At the DFT-LDA level, MnFePtCo (space group Imm2) shows a calculated energy band gap of 0.00 eV. At the mTASK level, PtNiPb₂O₆ (space group R3) shows a net spin moment of 0.20 Bohr magnetons per atom. At the r2SCAN meta-GGA level, Ti3MoCo2 (space group P-3m1) shows a theoretical density of 7.184 g cm⁻³, a nearest-neighbor distance averaged over all atoms of 2.572 angstrom, an a-axis length of 4.268 angstrom, a c lattice constant of 5.237 angstrom and an average Co-site bond length (14 nearest neighbors) of 2.782 angstrom. According to r2SCAN meta-GGA, RuSb (space group Pnma) (under biaxial strain of +1.6% in the (010) plane) has an a-axis length of 5.970 angstrom, a lattice constant b of 3.716 angstrom, a c lattice constant of 6.698 angstrom, a theoretical density of 9.961 g cm⁻³, a nearest-neighbor distance averaged over all atoms of 2.628 angstrom and a shortest center-to-vertex distance in the Sb coordination polyhedron of 2.628 angstrom. Experiment gives RuSb (Pnma) a = 5.961, b = 3.702, c = 6.58 Å (diffraction, on the paper's own axes).